CuInOS (Pmm2) was studied in MACE-MPA-0 (machine-learned potential) (remark: without LO-TO splitting), where its top optical phonon equals 442 cm⁻¹.
Within DFT (PBEsol), KLiH2S2 (P-4m2) (at p = 8 GPa) (remark: without LO-TO splitting) is found to have a top optical phonon of 2419 cm⁻¹.
Within DFT (r2SCAN), indium sulfide (Cc) (remark: without LO-TO splitting) is found to have a top optical phonon of 358 cm⁻¹. Measurements on In2S3 (beta, I41/amd) find a highest zone-centre phonon of 368 cm⁻¹ (300 K, Raman).
Within PBE+D3(BJ), SnMoS4 (P-6m2) (+1% biaxial strain in the (0001) plane) (remark: without LO-TO splitting) is found to have a top optical phonon of 419 cm⁻¹.
FeSi-type OsSi (P213) (+2% biaxial strain in the (111) plane) was studied in DFT (PBEsol) (remark: without LO-TO splitting), where its top optical phonon equals 484 cm⁻¹.
Hg5S2Se3 (I-4m2) was studied in Stillinger-Weber (force field) (remark: without LO-TO splitting), where its top optical phonon equals 338 cm⁻¹.
ReMoWS9 (P3m1) was studied in DFT (PBE) (remark: without LO-TO splitting), where its top optical phonon equals 487 cm⁻¹.
Within DFT (PBEsol), B2 CoAl (Pm-3m) (on the lattice of CoFe) (remark: without LO-TO splitting) is found to have a top optical phonon of 354 cm⁻¹.
A two-dimensional structure of iron selenide was studied in SevenNet-0 (machine-learned potential) (remark: without LO-TO splitting), where its top optical phonon equals 291 cm⁻¹.
Within MACE-MPA-0 (machine-learned potential), SrCuOS (Cmcm) (remark: without LO-TO splitting) is found to have a top optical phonon of 479 cm⁻¹.
Within PET-OMAD-S (machine-learned potential), a two-dimensional structure of WMoS4 (remark: without LO-TO splitting) is found to have a top optical phonon of 450 cm⁻¹.
Within PET-OMat-S (machine-learned potential), HfGe2SiO8 (C2) (remark: without LO-TO splitting) is found to have a top optical phonon of 1025 cm⁻¹.
Within MACE-MPA-0 (machine-learned potential), Nb3TiO8 (P-43m) (remark: without LO-TO splitting) is found to have a top optical phonon of 616 cm⁻¹.
PtS2 (P-3m1) was studied in PBE+D3(BJ) (remark: without LO-TO splitting), where its top optical phonon equals 331 cm⁻¹. Experimentally, PtS2 (P-3m1) has a highest zone-centre phonon of 343 cm⁻¹ (film, Raman).
Within PET-OMat-S (machine-learned potential), In2GaYN4 (Cm) (remark: without LO-TO splitting) is found to have a top optical phonon of 604 cm⁻¹.
Zn2InAlO5 (P6_3/mmc) (biaxially strained by +1% in the (0001) plane) was studied in DFT (PBEsol) (remark: without LO-TO splitting), where its top optical phonon equals 726 cm⁻¹.
Within PET-OMat-S (machine-learned potential), Be3SbBi (Pmm2) (remark: without LO-TO splitting) is found to have a top optical phonon of 449 cm⁻¹.
C15 TaV2 (Fd-3m) (+1% [001] uniaxial strain) was studied in DFT (r2SCAN) (remark: without LO-TO splitting), where its top optical phonon equals 356 cm⁻¹.
Within DFT (PBE), In2GaAlO6 (P-6m2) (biaxially strained by +1% in the (0001) plane) (remark: without LO-TO splitting) is found to have a top optical phonon of 701 cm⁻¹.
Fe3NiB4 (Imm2) was studied in MACE-MPA-0 (machine-learned potential) (remark: without LO-TO splitting), where its top optical phonon equals 708 cm⁻¹.
Within DFT (PBE), bismuth monotelluride (Fm-3m) ((110) biaxial strain, ε_∥ = +1.5%, ε_⊥ = 0) (remark: without LO-TO splitting) is found to have a top optical phonon of 82 cm⁻¹. Experimentally, BiTe (P-3m1) has a highest zone-centre phonon of 128 cm⁻¹ (film, Raman at room temperature).
Zr3Ge3N8 (Imm2) was studied in DFT (PBEsol) (remark: without LO-TO splitting), where its top optical phonon equals 854 cm⁻¹.
Within PET-OMAD-S+D3(BJ) (machine-learned potential), zinc tin nitride (R3m) (remark: without LO-TO splitting) is found to have a top optical phonon of 642 cm⁻¹.
titanium orthosilicate (F-43m) was studied in LAK (remark: without LO-TO splitting), where its top optical phonon equals 1098 cm⁻¹.